[N12] CaScAl6 (P4/mmm): density of electronic states g(E) within roughly 0.2 eV on either side of the Fermi level = 0.354 states/eV per atom
[HSE06+D3(BJ)] TlOBr (Pmmn), on the lattice of TlOCl: calculated E_g = 1.63 eV
[HISS] CaNb2In4 (I4/mmm): cell volume per atom = 22.0 Å^3/atom
[r2SCAN] In6AsP5 (P31m): calculated E_g = 0.93 eV
[r2SCAN] PbGeSO6 (P312): elastic stiffness coefficient c13 = 69.26 GPa, elastic stiffness coefficient c33 = 175.3 GPa, elastic stiffness coefficient c44 = 48.30 GPa, ν (Hill average) = 0.297, longitudinal sound speed in the polycrystalline material = 5.966 km s⁻¹, S-wave velocity of the polycrystalline material = 3.204 km s⁻¹
[SevenNet-0+D3(BJ) (machine-learned potential)] brannerite-type ZnV2O6 (C2/m), +1% uniaxial strain along [001]: cell volume per atom = 11.4 Å^3/atom [measured: unstrained ZnV2O6 (C2): volume 11.07 Å³/atom (diffraction)]
[r2SCAN] C15 TaCo2 (Fd-3m): elastic stiffness coefficient c44 = 126.2 GPa, maximum local spin moment = 1.502 μB, ν (Hill average) = 0.304, longitudinal sound speed in the polycrystalline material = 5.355 km s⁻¹, S-wave velocity of the polycrystalline material = 2.841 km s⁻¹, Debye temperature derived from elastic moduli = 403.8 K
[HSE06+D3(BJ)] C14H8Se2 (P2_1/c), -1% biaxial strain in the (100) plane: calculated E_g = 3.10 eV
[PBEsol] MgHfZrAg (P4mm) (remark: without LO-TO splitting): highest Γ-point phonon frequency = 229 cm⁻¹
[MACE-MPA-0 (machine-learned potential)] TaMnPd6 (P4/mmm): elastic stiffness coefficient c44 = 105.0 GPa, ν (Hill average) = 0.300, longitudinal sound speed in the polycrystalline material = 5.106 km s⁻¹, S-wave velocity of the polycrystalline material = 2.727 km s⁻¹, Debye temperature derived from elastic moduli = 363.9 K
[r2SCAN] SrMgAg2In2 (P-3m1), -0.5% biaxial strain in the (0001) plane: lattice parameter a = 4.734 angstrom, lattice parameter c = 7.638 angstrom, ρ_calc = 6.244 g/cc, average distance from each atom to its closest neighbor = 2.923 angstrom, shortest bond length from In to its first coordination sphere = 2.750 angstrom, longest In bond length in the first coordination shell = 3.507 angstrom
[r2SCAN] ordered BeSe0.5S0.5 (P-4m2): cell volume per atom = 15.8 Å^3/atom
[rev-vdW-DF2] CrMo2O8 (P-3m1): cell volume per atom = 14.6 Å^3/atom
[r2SCAN] Sn2ZrPbO6 (P4mm), at 5 GPa (remark: doubtful): hole effective mass (harmonic mean over directions) = 0.739 m0
[PBEsol] MgPt2Al (P4/mmm): lowest optical phonon frequency at Γ (imaginary shown as negative) = 76.55 cm⁻¹
[r2SCAN0] silicon(IV) chloride (SiCl4) (I-43m), at 1 GPa: calculated direct band gap = 8.602 eV
[SevenNet-0+D3(BJ) (machine-learned potential)] ZrAs2O6F2 (P-3m1), +2.4% uniaxial strain along [0001]: energy relative to the unstrained structure = 0.461 meV/atom, axial stress under uniaxial loading (tensile positive) = 0.371 GPa
[PET-OMat-S (machine-learned potential)] SrPtGa (P2_13) (remark: without LO-TO splitting): highest Γ-point phonon frequency = 218 cm⁻¹
[WC] HfTi3Co2Au2 (Cm), at 10 GPa: density of electronic states g(E) within roughly 0.4 eV on either side of the Fermi level = 0.844 states/eV per atom
[r2SCAN+D3(BJ)] strontium nitride hydride (Sr2NH) (Fd-3m), on the lattice of Sr2NF: electron band mass = 0.71 m0
[MACE-MPA-0 (machine-learned potential)] CuPtNiGa (P4/nmm) (remark: without LO-TO splitting): highest Γ-point phonon frequency = 218 cm⁻¹
[WC] L21 TiCo2Al, +3% uniaxial strain along [001], other dimensions held: net spin moment = 0.25 Bohr magnetons per atom [measured: unstrained TiCo2Al (L2_1 Heusler, Fm-3m): saturation moment per atom 0.185 μB]
[PET-OMat-S+D3(BJ) (machine-learned potential)] Ga5Al3TeSe7 (P3m1) (remark: without LO-TO splitting): highest Γ-point phonon frequency = 442 cm⁻¹
[MS-B86bl] Ca2FeBiO6 (C2/m) (remark: not the ground state; doubtful: it includes the strain energy of another functional's geometry): ΔE_f = -1.69 eV/atom
[PET-OMat-S (machine-learned potential)] In4Pd2GaAl (P-6m2): cell volume per atom = 21.2 Å^3/atom
[revTPSS] La2MnAlSe6 (Fm-3m): density of electronic states g(E) within roughly 0.2 eV on either side of the Fermi level = 0.190 states/eV per atom, spin polarisation in the vicinity of the Fermi level = 88.48 %, maximum local spin moment = 3.588 μB
[r2SCAN] YbNi2As2 (I4/mmm) (remark: doubtful: the average over energy may be far from the value at the Fermi level itself, and can even change the other way): density of electronic states g(E) within roughly 0.2 eV on either side of the Fermi level = 0.854 states/eV per atom
[rigid-ion Morse (force field)] BaAl2ZrO6 (R32), at 3 GPa: cell volume per atom = 10.7 Å^3/atom
[PET-OMat-S (machine-learned potential)] UNi2Ge2 (I4/mmm), +1% biaxial strain in the (100) plane: energy relative to the unstrained structure = 1.624 meV/atom, mean in-plane stress σ_∥ (positive = tensile) = 1.609 GPa
[r2SCAN] Ni5GeAs (P4/mmm): density of electronic states g(E) within roughly 0.2 eV on either side of the Fermi level = 0.579 states/eV per atom
[vdW-DF3-opt2] WPdTe3Se (P3m1): ΔE_f = 0.00 eV/atom
[G0W0+BSE] neon (Ne) (Im-3m): binding energy of the lowest Q = 0 exciton = 3.996 eV, lowest bright exciton energy = 15.62 eV, BSE refractive index at 589 nm = 1.127 [measured: Ne (solid): exciton binding energy 4.22 eV (n=1 bulk exciton, J=3/2, gap minus n=1 energy)]